crystal & symmetry & theory & remark & total magnetic moment per atom [μ_B/atom] & measured \\
\hline
monoclinic LaAsSe & C2/m, No. 12 & r2SCAN+rVV10 & - & 0.00 & - \\
monoclinic TaSnGaO$_6$ & P2$_1$/c, No. 14 & r2SCAN+rVV10 & - & 0.00 & - \\
monoclinic Mn$_2$MoC & C2/c, No. 15 & DFT-r2SCAN & - & 0.00 & - \\
Hf3P4 & P63mc & r2SCAN+rVV10 & - & 0.00 & - \\
cubic Pb$_3$CaSe$_4$ & Pm-3m, No. 221 & r2SCAN+rVV10 & - & 0.00 & - \\
rhombohedral TiCaF$_4$ & R-3m, No. 166 & r2SCAN+U & the magnetic order is undecided & 0.33 & - \\
LaTi4Pd2 & P42/mnm & DFT-r2SCAN & - & 0.00 & - \\
Y2AgNiO5 & C2/m & r2SCAN+U & - & 0.00 & - \\
monoclinic Ta$_2$La$_5$O$_{12}$ & C2/m, No. 12 & DFT-r2SCAN & - & 0.00 & - \\
orthorhombic BiCu$_5$Y$_2$ & Cmcm, No. 63 & DFT-r2SCAN & - & 0.00 & - \\
orthorhombic Ni$_2$Ba$_6$O$_9$ & Pmmm, No. 47 & DFT-r2SCAN & the magnetic order is undecided & 0.12 & - \\
Cr2SiOSe4 & P3m1 & r2SCAN+rVV10 & the magnetic order is undecided & 0.23 & - \\
triclinic V$_3$ScO$_6$ & P1, No. 1 & r2SCAN+U & - & 0.00 & - \\
orthorhombic GaIrOsMn$_5$ & Pmm2, No. 25 & DFT-r2SCAN & - & 0.47 & - \\
tetragonal GaMn$_2$PaGe & I4mm, No. 107 & DFT-r2SCAN & - & 0.00 & - \\
monoclinic ruthenium trioxide & P2$_1$, No. 4 & HSE06+D3 & - & 0.00 & - \\
Cu3NiO4 & P-1 & r2SCAN+U & - & 0.12 & - \\
tetragonal InPbTl$_8$Te$_6$ & I4/m, No. 87 & r2SCAN+rVV10 & - & 0.00 & - \\
monoclinic TaYF$_8$ & P2$_1$, No. 4 & r2SCAN+rVV10 & - & 0.00 & - \\
alpha-Sr2VO4 & I4/mmm & DFT-HSE06 & - & 0.00 & - \\
monoclinic NbBi$_2$O$_5$ & P2/m, No. 10 & r2SCAN+rVV10 & - & 0.00 & - \\
hexagonal lanthanum nickel manganite & P-62c, No. 190 & r2SCAN+U & - & 0.00 & La2NiMnO6 (P21/c): saturation moment per atom = 0.42 μB (polycrystal, magnetization at 5 K) \\
orthorhombic Nb$_2$SnO$_5$ & Pmmm, No. 47 & r2SCAN+rVV10 & - & 0.00 & - \\
monoclinic CrAlSc$_3$N$_5$ & P2/c, No. 13 & DFT-r2SCAN & - & 0.00 & - \\